{"formula": "MgCd4ZnTe6", "sg": "Cm", "case": "+1% biaxial strain in the (001) plane", "xc": "r²SCAN", "mean atomic volume [Å³ per atom]": 34}
{"formula": "ordered Hf0.5Zr0.5O2", "sg": "P-4m2", "case": "+1.2% isotropic strain within the (001) plane", "xc": "GGA-PBEsol", "mean atomic volume [Å³ per atom]": 11}
{"formula": "AlN3ScY", "sg": "Imm2", "case": "+3.6% [001] uniaxial strain", "xc": "DFT-LDA", "mean atomic volume [Å³ per atom]": 11}
{"formula": "Pb2SnTe4", "sg": "Ama2", "xc": "GGA-PBE", "mean atomic volume [Å³ per atom]": 37}
{"formula": "C11b NbSi2", "sg": "I4/mmm", "experiment": "NbSi2 (P6222): volume 14.60 Å³/atom (diffraction)", "xc": "PET-MAD-S 1.6 (machine-learned potential)", "mean atomic volume [Å³ per atom]": 15}
{"formula": "WMoTe4", "sg": "Cm", "case": "at 3 GPa", "xc": "DFT-LDA", "mean atomic volume [Å³ per atom]": 23}
{"formula": "Ge3Hf5", "sg": "P63/mcm", "case": "-1.5% isotropic strain within the (10-10) plane", "xc": "PET-OMat-S (machine-learned potential)", "mean atomic volume [Å³ per atom]": 19}
{"formula": "InNa", "sg": "R-3m", "experiment": "InNa (Fd-3m): volume 24.63 Å³/atom (diffraction)", "xc": "PBE+D3(BJ)", "mean atomic volume [Å³ per atom]": 26}